DFT results

1. Lu2HfO5 (C2/c): GGA-PBEsol B_0 166 GPa
2. CoFe3B2 (Fmm2): HISS DOS near E_F (about ±0.2 eV) 0.223 states/eV per atom, spin polarisation in the vicinity of the Fermi level 1.98 %, highest spin magnetic moment among all atomic sites 3.215 Bohr magnetons
3. SrS2 (I4/mcm): r²SCAN (remark: without LO-TO splitting) ω_max(Γ) 487 cm⁻¹ [experiment: SrS2 (C2/c): highest zone-centre phonon 474 cm⁻¹ (nanostructure, Raman)]
4. Pt2MoS6 (C2/m): optB88-vdW (remark: doubtful: it includes the strain energy of another functional's geometry) formation energy from the elements -0.48 eV per atom
5. Nb2TiCN2 (P3m1): r²SCAN (remark: without LO-TO splitting) ω_max(Γ) 636 cm⁻¹
6. GaS (R-3m): HSE06+D3 cell volume per atom 22.1 Å^3/atom [experiment: GaS (P63/mmc): volume 21.57 Å³/atom (diffraction)]
7. Rb4HCl2Br (P2/m), +1% uniaxial strain along [100]: G0W0+BSE first bright exciton energy E_X 5.126 eV, real part of the complex refractive index at 589 nm with excitonic effects 1.624
8. Sn2SrTeS2 (C2): AM05 (remark: doubtful: the cell and its end members may not have kept one structure) enthalpy of mixing ΔH_mix from the Immm end members SrSn2Te3 and SrSn2S3 36.22 meV/atom